First-principles data

We ran HSE06 on CoPd4Ni3 (P3m1) and found that its near-Fermi-level density of states (DOS, window half-width ≈ 0.2 eV) is 0.525 states/eV per atom, its spin polarisation near the Fermi level is -58.75 % and its maximum spin magnetic moment on a single atom is 2.157 Bohr magnetons.
When Cu3Au-type TaIr3 is calculated with MS-PBEl, the near-Fermi-level density of states (DOS, window half-width ≈ 0.2 eV) is 0.353 states/eV per atom and the ⟨v_F⟩ is 6.093 10⁵ m/s.
When CsCl-type MgTb is calculated with r2SCAN, the near-Fermi-level density of states (DOS, window half-width ≈ 0.2 eV) is 3.640 states/eV per atom, the ⟨v_F⟩ is 0.863 10⁵ m/s, the spin polarisation near the Fermi level is -76.35 % and the maximum spin magnetic moment on a single atom is 5.969 Bohr magnetons. As measured, it has an ordered moment of 7.34 μB (for Tb, 4.2 K, neutron diffraction).
We ran SOGGA on Au2AgAl (P4/mmm) and found that its near-Fermi-level density of states (DOS, window half-width ≈ 0.2 eV) is 0.265 states/eV per atom.
We ran PBEsol on a (10-11)-oriented AgCu8 surface (R-3) (7.6 Å thick film) and found that its near-Fermi-level density of states (DOS, window half-width ≈ 0.2 eV) is 0.345 states/eV per atom.
When a (100)-oriented Sc2Mn2Ga2C surface (C2/m) (13.0 Å thick film) is calculated with r²SCAN+rVV10 (remark: doubtful: the run may have ended in a false, metastable or unconverged electronic or spin state), the near-Fermi-level density of states (DOS, window half-width ≈ 0.2 eV) is 0.683 states/eV per atom and the spin polarisation near the Fermi level is -10.43 %.
When the (10-10) surface of kotulskite (PdTe) (P63/mmc) (10.8 Å film) is calculated with PBEsol, the near-Fermi-level density of states (DOS, window half-width ≈ 0.2 eV) is 0.471 states/eV per atom.
When a (010)-oriented Rh5Al surface (Cmmm) (11.4 Å thick film) is calculated with r2SCAN, the near-Fermi-level density of states (DOS, window half-width ≈ 0.2 eV) is 1.090 states/eV per atom.
We ran r2SCAN on HfTa2Se6 (C2/m) and found that its near-Fermi-level density of states (DOS, window half-width ≈ 0.2 eV) is 0.482 states/eV per atom.
When CrFe2Al (P4/mmm) is calculated with LDA, the near-Fermi-level density of states (DOS, window half-width ≈ 0.2 eV) is 1.203 states/eV per atom, the ⟨v_F⟩ is 1.876 10⁵ m/s and the maximum spin magnetic moment on a single atom is 0.000 Bohr magnetons.
We ran HSE06 on Ni3Te2Se4 (C2/m) and found that its near-Fermi-level density of states (DOS, window half-width ≈ 0.2 eV) is 0.406 states/eV per atom.
We ran HSE06 on a (001) slab of La4GeSb (ca. 9 Å thick, in the ordered crystal's own setting) and found that its near-Fermi-level density of states (DOS, window half-width ≈ 0.2 eV) is 0.948 states/eV per atom.
When a (10-10) film of CrPdP (about 11 Å thick, with Mo for the outermost Cr) is calculated with PBEsol, the near-Fermi-level density of states (DOS, window half-width ≈ 0.2 eV) is 0.559 states/eV per atom, the spin polarisation near the Fermi level is 26.08 % and the maximum spin magnetic moment on a single atom is 2.918 Bohr magnetons.
We ran BEEF-vdW on CoAu3Al6 (P3m1) and found that its near-Fermi-level density of states (DOS, window half-width ≈ 0.2 eV) is 0.217 states/eV per atom.
We ran HSE06 on a (11-20) film of SrAu2Ga2Sn (about 9 Å thick, with Ag for the outermost Au) (remark: doubtful) and found that its near-Fermi-level density of states (DOS, window half-width ≈ 0.2 eV) is 0.295 states/eV per atom.
We ran r2SCAN on a (100)-oriented BaCaCuO3 surface (C2/m) (12.4 Å thick film) and found that its near-Fermi-level density of states (DOS, window half-width ≈ 0.2 eV) is 0.113 states/eV per atom.
When a (100)-oriented ordered In0.5Al0.5As0.5Sb0.5 surface (Pmmn) (17.5 Å thick film) is calculated with HSE06 (remark: doubtful), the near-Fermi-level density of states (DOS, window half-width ≈ 0.2 eV) is 0.306 states/eV per atom.
We ran AM05 on the (110) surface of TaPt2 (I4/mmm) (11.9 Å film) and found that its near-Fermi-level density of states (DOS, window half-width ≈ 0.2 eV) is 0.502 states/eV per atom.
When a (110)-oriented FeCo2Pt5Ni2 surface (P4/mmm) (7.6 Å thick film) is calculated with BEEF-vdW, the near-Fermi-level density of states (DOS, window half-width ≈ 0.2 eV) is 1.270 states/eV per atom, the spin polarisation near the Fermi level is -53.08 % and the maximum spin magnetic moment on a single atom is 3.084 Bohr magnetons.
We ran vdW-DF2 on ScMnGe (P4/nmm) and found that its near-Fermi-level density of states (DOS, window half-width ≈ 0.2 eV) is 0.678 states/eV per atom, its spin polarisation near the Fermi level is -14.92 % and its maximum spin magnetic moment on a single atom is 2.099 Bohr magnetons.
We ran MGGAC on a (100)-oriented TiPtAuCu surface (I-4m2) (9.7 Å thick film) and found that its near-Fermi-level density of states (DOS, window half-width ≈ 0.2 eV) is 0.742 states/eV per atom.
We ran r2SCAN on a (010)-oriented Sc6ZnAl5 surface (Cmmm) (14.2 Å thick film) and found that its near-Fermi-level density of states (DOS, window half-width ≈ 0.2 eV) is 0.509 states/eV per atom.
We ran GAM on CoAg2Cu2 (I4/mmm) and found that its near-Fermi-level density of states (DOS, window half-width ≈ 0.2 eV) is 0.756 states/eV per atom, its spin polarisation near the Fermi level is -62.78 % and its maximum spin magnetic moment on a single atom is 1.837 Bohr magnetons.
When a (100)-oriented GdCu2Si2 surface (I4/mmm) (5.9 Å thick film) is calculated with r2SCAN (remark: doubtful), the near-Fermi-level density of states (DOS, window half-width ≈ 0.2 eV) is 0.490 states/eV per atom.
When a (110)-oriented CaZn3Ge2 surface (C2/m) (7.8 Å thick film) is calculated with r²SCAN+SOC, the near-Fermi-level density of states (DOS, window half-width ≈ 0.2 eV) is 0.205 states/eV per atom.
When a (100)-oriented Ti2IrGe2 surface (C2/m) (8.7 Å thick film) is calculated with HISS, the near-Fermi-level density of states (DOS, window half-width ≈ 0.2 eV) is 0.334 states/eV per atom.
When Sc2NiIn2Sn4 (Cmmm) is calculated with LDA, the near-Fermi-level density of states (DOS, window half-width ≈ 0.2 eV) is 0.543 states/eV per atom.
We ran vdW-DF2 on a (001)-oriented Ti2TaMo6 surface (C2/m) (8.2 Å thick film) and found that its near-Fermi-level density of states (DOS, window half-width ≈ 0.2 eV) is 1.056 states/eV per atom.
When the (010) surface of ScHf2NiCu2Al3 (Amm2) (11.1 Å film) is calculated with PBEsol, the near-Fermi-level density of states (DOS, window half-width ≈ 0.2 eV) is 0.783 states/eV per atom.
We ran HISS on HoCu2Si2 (I4/mmm) and found that its near-Fermi-level density of states (DOS, window half-width ≈ 0.2 eV) is 0.166 states/eV per atom, its spin polarisation near the Fermi level is 2.34 % and its maximum spin magnetic moment on a single atom is 4.033 Bohr magnetons. Measurements on it find an ordered moment of 8.22 μB (for Ho, 4.2 K, neutron powder diffraction).
We ran GAM on a (101)-oriented Ta3WRu2 surface (P4/mmm) (9.0 Å thick film) and found that its near-Fermi-level density of states (DOS, window half-width ≈ 0.2 eV) is 0.873 states/eV per atom.
When PdNi4Cu4 (I4/mmm) is calculated with r²SCAN+rVV10, the near-Fermi-level density of states (DOS, window half-width ≈ 0.2 eV) is 0.769 states/eV per atom, the spin polarisation near the Fermi level is -56.41 % and the maximum spin magnetic moment on a single atom is 0.556 Bohr magnetons.